Formula; Symmetry; Case; Functional; Remark; V/N [Å³ per atom]; measured
antifluorite Rb2Se; Fm-3m, no. 225; -; PW91; -; 42.7; volume 42.97 Å³/atom (diffraction)
beta-cristobalite SiO2; I-42d, no. 122; under 8 GPa; Tersoff (force field); -; 14.4; SiO2 (P3221) at ambient pressure: volume 12.55 Å³/atom (diffraction)
Ru3Ag; P4/mmm, no. 123; -; DFT-PBEsol; -; 14.2; -
ordered Ga0.5Al0.5P; P3m1, no. 156; under 4 GPa; SCAN; -; 19.7; -
B1 CdO; -; under 6 GPa; DFT-PBE; -; 12.9; CdO (Fm-3m) at ambient pressure: volume 12.94 Å³/atom (diffraction)
ZnO; F-43m; -2% biaxial strain in the (111) plane; PET-MAD-S 1.6+D3(BJ) (machine-learned potential); -; 11.4; unstrained ZnO (P63mc): volume 11.90 Å³/atom (293 K, diffraction)
Y2C; R-3m, no. 166; -; DFT-r2SCAN; -; 23.2; volume 22.71 Å³/atom (diffraction)
Mg3ZnSe4; P-43m; -; DFT-PBEsol; -; 25.2; -
AuIn2; Fm-3m; -; DFT-PBEsol; -; 23.4; volume 22.91 Å³/atom (diffraction)
ordered Ga0.75Al0.25N; P3m1, no. 156; -; GFN1-xTB (tight binding); -; 12.8; -
BN; P-6m2, no. 187; optimized from the WC prototype; GFN1-xTB (tight binding); -; 6.1; BN (F-43m): volume 5.91 Å³/atom (diffraction)
ZrTiC; R3m, no. 160; -; DFT-PBEsol; -; 14.8; -
Ta2AgAl5; P4/mmm, no. 123; -; DFT-PBEsol; -; 16.1; -
γ-CuTi-type ZrAg; -; under 3 GPa; MACE-MPA-0 (machine-learned potential); doubtful: it relaxed to a cell whose proportions differ from the given one's by over 8%; 19.6; ZrAg (P4/nmm) at ambient pressure: volume 19.85 Å³/atom (diffraction)
Mg2ZnO3; I4/mmm, no. 139; +1.5% (001) biaxial strain; DFT-PBEsol; -; 9.7; -
rock-salt BaS; Fm-3m; at 6 GPa; PBEsol+D3(BJ); -; 28.1; BaS (Fm-3m) at ambient pressure: volume 32.58 Å³/atom (diffraction)